First-principles data

Task: estimate the PBEsol result for MoUC2 [Pnma].
Answer: mean linear thermal expansion at 300 K in the full quasi-harmonic approximation by PBEsol 4.9 10⁻⁶/K and share of the positive part of the expansion at 300 K that modes with a negative Grüneisen parameter cancel, by PBEsol 0.00 %
Experiment gives it a linear thermal expansion coefficient of 8.6 10⁻⁶/K (neutron diffraction).

Q: What does PBEsol give for A15 IrMo3?
A: The mean linear thermal expansion at 300 K in the full quasi-harmonic approximation by PBEsol is 8.5 10⁻⁶/K and the share of the positive part of the expansion at 300 K that modes with a negative Grüneisen parameter cancel, by PBEsol is 0.00 %.

Task: estimate the PBEsol result for coesite (SiO2).
Answer: mean linear thermal expansion at 300 K in the full quasi-harmonic approximation by PBEsol 0.8 10⁻⁶/K and share of the positive part of the expansion at 300 K that modes with a negative Grüneisen parameter cancel, by PBEsol 66 %
Experiment gives SiO2 (amorphous) a linear thermal expansion coefficient of 0.57 10⁻⁶/K (298 K).

Q: What does PBEsol give for BaMn2O(PO4)2 [C2]?
A: The mean linear thermal expansion at 300 K in the full quasi-harmonic approximation by PBEsol is 7.0 10⁻⁶/K and the share of the positive part of the expansion at 300 K that modes with a negative Grüneisen parameter cancel, by PBEsol is 9 %.

Task: estimate the PBEsol result for Ga5MnV [Cmmm].
Answer: mean linear thermal expansion at 300 K in the full quasi-harmonic approximation by PBEsol 14.6 10⁻⁶/K and share of the positive part of the expansion at 300 K that modes with a negative Grüneisen parameter cancel, by PBEsol 0.00 %

Task: estimate the PBEsol result for β-Ga2O3 [C2/m].
Answer: mean linear thermal expansion at 300 K in the full quasi-harmonic approximation by PBEsol 5.6 10⁻⁶/K and share of the positive part of the expansion at 300 K that modes with a negative Grüneisen parameter cancel, by PBEsol 5 %
Experimentally, it has a linear thermal expansion coefficient of 3.65 10⁻⁶/K (295 K, powder X-ray diffraction).